Simulation summary

Calculations on a neutral Hf vacancy (V_Hf) in intermetallic HfAuAg (I4mm) (27-atom simulation cell) with hybrid DFT (HSE06) yield a N(E) within ~0.4 eV of EF of 0.268 states/eV per atom. Calculations on substitutional Cl on the Te site (Cl_Te) (site 7 of 8) in cadmium zinc telluride (Cd3Zn5Te8) (P1) (1 out of 16) with SevenNet-0+D3(BJ) (machine-learned potential) yield an energy of substitution of -0.92 eV. With r²SCAN+D4, we obtain for AlPS4 (aluminum thiophosphate) (C2/m) a computed direct band gap of 2.640 eV. Experimentally, undoped ZnSnO3 (R3c) has a band gap of 3.4 eV. Calculations on substitutional Au on the Sn site (Au_Sn) in LN-type zinc metastannate (1 out of 8) with DFT (r2SCAN) yield a computed widest DOS gap near the Fermi level EF of 1.322 eV and a computed gap between the highest occupied and lowest unoccupied levels of 0.000 eV. Calculations on sodium lithium rhodium sulfide (NaLi2Rh3S6) (R-3) with r²SCAN+rVV10 (remark: doubtful: it includes the strain energy of another functional's geometry) yield a formation energy per atom of -1.00 eV per atom. With DFT (r2SCAN), we obtain for Ge substituting for P (next to 3 Nb and 3 Ta) in Ta2Nb4As3P3 (C2) (1 in 9) a lattice constant a of 4.814 Å, a length of lattice vector b of 11.59 Å, a unit cell dimension c of 7.588 Å, a mean distance between the dopant and its 6 nearest neighbours of 2.612 Å and a ΔV/V (per-atom volumes) of 0.549 %. Calculations on the (10-10) surface of intermetallic Co3AuSn2 (P-3m1) (thickness t = 7.5 Å) with r²SCAN+rVV10 yield a N(E) within ~0.2 eV of EF of 0.453 states/eV per atom, a degree of spin polarisation around EF of -19.80 % and a maximum local spin moment of 2.100 μB. With HISS, we obtain for a neutral Al vacancy (V_Al) (next to 4 Co and 4 Ni) in intermetallic Co2PtNi2Al5 (P4mm) (40-atom simulation cell) a N(E) within ~0.4 eV of EF of 0.227 states/eV per atom. With MS1, we obtain for intermetallic Mn2CoGa (F-43m) (remark: doubtful: the run may have ended in a false, metastable or unconverged electronic or spin state) a N(E) within ~0.4 eV of EF of 0.450 states/eV per atom, a degree of spin polarisation around EF of 14.69 % and a maximum local spin moment of 3.585 μB. Calculations on substitutional Si on the Ge site (Si_Ge) (7-fold site) in yttrium platinum aluminum germanide (Y2PtAl6Ge4) (R-3m) (1 out of 16) with r²SCAN+rVV10 yield a N(E) within ~0.4 eV of EF of 0.212 states/eV per atom. With hybrid DFT (HSE06), we obtain for intermetallic Hf6RhSn2 (P-62m) a N(E) within ~0.4 eV of EF of 0.592 states/eV per atom. Calculations on the (11-20) surface of intermetallic Co3PdNi2 (P3m1) (thickness t = 3.8 Å) with r²SCAN+rVV10 (remark: doubtful: it includes the strain energy of another functional's geometry) yield a specific surface energy of 2.46 J/m2. Calculations on the (100) surface of CsCaMnCl6 (C2) (10.4 Å film) with DFT-LDA (remark: doubtful: it includes the strain energy of another functional's geometry) yield a specific surface energy of 0.24 J/m2. With PBEsol+DMFT, we obtain for intermetallic Ir5Co3 (Cmmm) a largest paramagnetic-state d-shell local moment at long times of 0.702 μB and a maximum short-time (τ = 0) d-shell moment of 1.622 μB. With HSE12s, we obtain for the (010) surface of zirconium titanium niobium nitride (ZrTiNbN3) (C2/c) (thickness t = 9.3 Å) (remark: doubtful: it includes the strain energy of another functional's geometry) a specific surface energy of 2.59 J/m2. Calculations on the (100) surface of samarium gold silicide (SmAu2Si2) (I4/mmm) (thickness t = 6.4 Å) with DFT (PBEsol) yield a magnetic moment of 1.18 μ_B/atom. Calculations on rubidium lithium cobalt chloride (Rb2LiCoCl6) (P-3m1) with DFT (PBEsol) (remark: without LO-TO splitting) yield a highest Γ-point phonon frequency of 371 1/cm. As measured, bulk TiSe2 (1T, normal state (1x1x1), P-3m1) has a band gap of 0.07 eV (300 K, earlier equilibrium experiments). With HISS, we obtain for the (001) surface of TiSe2 (titanium diselenide) (Fd-3m) (thickness t = 12.6 Å) a computed electronic band gap of 0.51 eV. With hybrid DFT (HSE06), we obtain for a neutral Al vacancy (V_Al) in calcium aluminum oxide (Ca2AlO4) (I4/mmm) (35-atom host supercell, chemical potentials taken from the elemental phases) (remark: doubtful: it includes the strain energy of another functional's geometry) a ΔEf of 13.61 eV. Calculations on neutral antisite Zr on the Sc sublattice (Zr_Sc) in intermetallic ScZr2Fe (P4mm) (32-atom simulation cell) with HISS yield a N(E) within ~0.4 eV of EF of 0.547 states/eV per atom. Calculations on the (110) surface of CsZnI3 (C2/m) (8.2 Å film) with HSEsol yield a computed electronic band gap of 4.41 eV. With DFT (PBEsol), we obtain for substitutional C on the As site (C_As) in Al3BP3As (Pmm2) (1 out of 4) an energy of substitution of 1.20 eV. With DFT (r2SCAN), we obtain for Ge substituting for As in Cu9SbAs2S12 (I-42m) (1 in 4) an energy of substitution of -1.24 eV. Calculations on palladium selenide (Pd3Se2) (R3) with r²SCAN+SOC yield a N(E) within ~0.4 eV of EF of 0.381 states/eV per atom.